[PBE+D3(BJ)] HgZnS2 (space group P3m1): electron effective mass = 0.07 electron masses
[DFT (PBEsol)] MgCdSi2As2P2 (space group C2), 1 + 1 superlattice: electron effective mass = 0.45 electron masses
[DFT (PBEsol)] CdMgSSe (space group P3m1): electron effective mass = 0.16 electron masses
[DFT (PBEsol)] SrTiO3 (space group P4mm): electron effective mass = 0.59 electron masses; vs experiment: SrTiO3 (Pm-3m): electron mass 1.5 mₑ (a cyclotron mass, at a low temperature, by quantum oscillations, on electron-doped single crystals)